Calculated properties

| Compound | Symmetry | System | Method | Remark | Result | expt. |
|---|---|---|---|---|---|---|
| TaMoRu₂Ni₂Si₆ | Cm | +3% uniaxial strain along [001] | BEEF-vdW | - | near-Fermi-level density of states (DOS, window half-width ≈ 0.4 eV) 0.409 states/eV per atom; energy relative to the unstrained structure 2.454 meV per atom; axial stress under uniaxial loading (tensile positive) 2.019 GPa | - |
| Sn3Ge4SeTe6 | C2/m | - | DFT-r2SCAN | - | calculated bandgap 0.21 eV | - |
| Ru4NiCu5 | P3m1 | - | MACE-MPA-0 (machine-learned potential) | - | cell volume per atom 12.8 Å3/atom | - |
| NiIr₅ | Cmmm | - | MS2 | - | near-Fermi-level density of states (DOS, window half-width ≈ 0.2 eV) 1.262 states/eV per atom | - |
| GaB₂ | P6/mmm | - | DFT-r2SCAN | - | cell volume per atom 9.4 Å3/atom | - |
| Cd₂SnGeAs₄ | Ama2 | - | DFT-r2SCAN | - | near-Fermi-level density of states (DOS, window half-width ≈ 0.4 eV) 0.185 states/eV per atom; energy difference ΔE with respect to the I4̄2m ordered configuration 31.82 meV per atom | - |
| V5ReFe4 | P4/mmm | - | rVV10 | without LO-TO splitting | highest phonon wavenumber at q = 0 (without LO–TO splitting) 315 cm^-1 | - |
| BeAg2SnS4 | I-42m | - | DFT-r2SCAN | - | E_form -0.52 eV per atom | - |
| CsLuCl₂Br₂ | R3m | at 2 GPa | r²SCAN+rVV10 | doubtful | electron band mass 1.55 m0 | - |
| Lu₆Zn₄CdSi | Cmmm | on the lattice of Sc6Zn4CdSi | BEEF-vdW | - | near-Fermi-level density of states (DOS, window half-width ≈ 0.4 eV) 0.633 states/eV per atom | - |
| SnSc6Te10 | R-3m | - | M08-HX | - | calculated minimum direct energy gap 3.553 eV | - |
| V₈O₁₅ | P1̄ | +2.25% uniaxial strain along [010] | DFT-HSE06 | - | net magnetization 0.43 μB/atom | - |
| Si₄CSn₂Ge | P1 | - | HISS | - | calculated bandgap 0.00 eV | - |
| PbSiO₃ (lead metasilicate) | Pmmn | on the lattice of PbCO3 | LMBJ | - | direction-averaged hole mass mh (harmonic mean) 1.206 m0 | - |
| Pd₈Sn₃ | C2/m | +4.5% uniaxial strain along [100] | DFT-r2SCAN | - | cell volume per atom 16.3 Å3/atom | - |
| C₄H₄O₂ | P2₁ | at 1 GPa | rVV10 | - | electron band mass 1.72 m0 | - |
| NbTi₂Si₃C₆ | P3m1 | - | MGGAC | - | reflectivity R(λ = 589 nm) 33.44 %; n at 589 nm 3.624; extinction coefficient k at 589 nm 0.631; n at 193 nm 1.753; extinction coefficient k at 193 nm 1.905 | - |
| VRuPd2 | P4/mmm | - | DFT-r2SCAN | - | single-crystal elastic constant C13 178.6 GPa; single-crystal elastic constant C33 365.2 GPa; single-crystal elastic constant C44 151.1 GPa; VRH Poisson's ratio 0.290; longitudinal sound speed in the polycrystalline material 6.098 km/s; transverse sound velocity vt of the polycrystalline aggregate 3.317 km/s | - |
| WRuNi₂Ge₂ | P4mm | - | PET-OMat-S (machine-learned potential) | - | incompressibility 203 GPa | - |
| HgFeC₄N₄S₄ | I4̄ | - | DFT-HSE06 | - | net magnetization 0.29 μB/atom | - |
| Mn₂PdAuSb₂ | P4̄m2 | - | DFT-HSE06 | - | calculated bandgap 0.00 eV | - |
| Zr₃Ta₄C₇ | R3m | - | LAK | - | near-Fermi-level density of states (DOS, window half-width ≈ 0.4 eV) 0.252 states/eV per atom | - |
| MoBiF₆ | R3̄ | - | MACE-MPA-0 (machine-learned potential) | - | frequency of the lowest Γ-point optical mode (negative values denote imaginary frequencies) 89.28 cm^-1 | - |
| C₁₆H₁₁ClO | P1 | +1% biaxial strain in the (001) plane | CAM-B3LYP | - | calculated minimum direct energy gap 5.799 eV | - |
| SbAs | Pmma | Pmma order with 33% unlike pairs | r²SCAN+D3(BJ) | - | cell volume per atom 26.2 Å3/atom | SbAs (R-3m): volume 25.35 Å³/atom (diffraction) |
| PdCu₂Zn₂ | R3̄m | - | DFT-r2SCAN | - | mass per unit volume 9.306 g/cm^3; average distance from each atom to its closest neighbor 2.528 Å; a-axis length 4.140 Å; c-axis length 13.14 Å; average distance from the Cu site to its 14 nearest neighbors 2.734 Å | - |
| C₆H₅PO₃ | P2₁/m | at 1 GPa | HSE06+D3 | - | cell volume per atom 10.3 Å3/atom | - |
| RhPd₃Cu₄ | I4/mmm | - | DFT-r2SCAN | - | single-crystal elastic constant C33 190.3 GPa; single-crystal elastic constant C44 93.82 GPa; VRH Poisson's ratio 0.415; longitudinal sound speed in the polycrystalline material 4.572 km/s; transverse sound velocity vt of the polycrystalline aggregate 1.739 km/s; θD from the mean sound velocity 249.0 K | - |
| Fe₃CoSi₄ | R3 | - | HSE12s | - | calculated bandgap 0.00 eV | - |
| Mg2TeSe5 | C2/c | - | mTASK | doubtful: so small a gap may close between the k-points | calculated bandgap 0.06 eV | - |
| W₂MoPt | R3̄m | - | MACE-MPA-0 (machine-learned potential) | without LO-TO splitting | highest phonon wavenumber at q = 0 (without LO–TO splitting) 134 cm^-1 | - |
| In₃GaAs₂Sb₂ | Pmm2 | - | DFT-PBEsol | - | calculated bandgap 0.00 eV | - |